DFT results

Crystal; Symmetry; System; Method; Remark; Computed band gap [eV]; expt.
boron monoarsenide (BAs); P-6m2; -; hybrid DFT (HSE06); -; 0.90; BAs (cubic (zinc blende), F-43m): band gap 1.82 eV (single crystal, 300 K, UV-visible absorption)
2H-stannic sulfide; -; -; PBEsol+D3; -; 1.09; band gap 2.1 eV (berndtite)
SnCdO2; P4mm; on the lattice of SnZnO2; HSE06@PBE; -; 1.05; -
Mo2SSe3; -; ultrathin sheet, in-plane uniaxial ε = -1%, ⊥ shortest lattice translation; PBE+rVV10L; -; 1.56; -
SnGe3; P-3m1; +1.6% (0001) biaxial strain; hybrid DFT (HSE06); doubtful: the step to a band edge, which was taken from another method's bands, may not hold here; 0.00; -
Zr3Si3N8; P-6; -; optB88-vdW; -; 2.13; -
Pb3ZrTi2O9; Pmm2; -; DFT-PBEsol; -; 2.02; -
Ge3Si; P3m1; +1.2% uniaxial strain along [1-100]; DFT-PBE; -; 0.00; -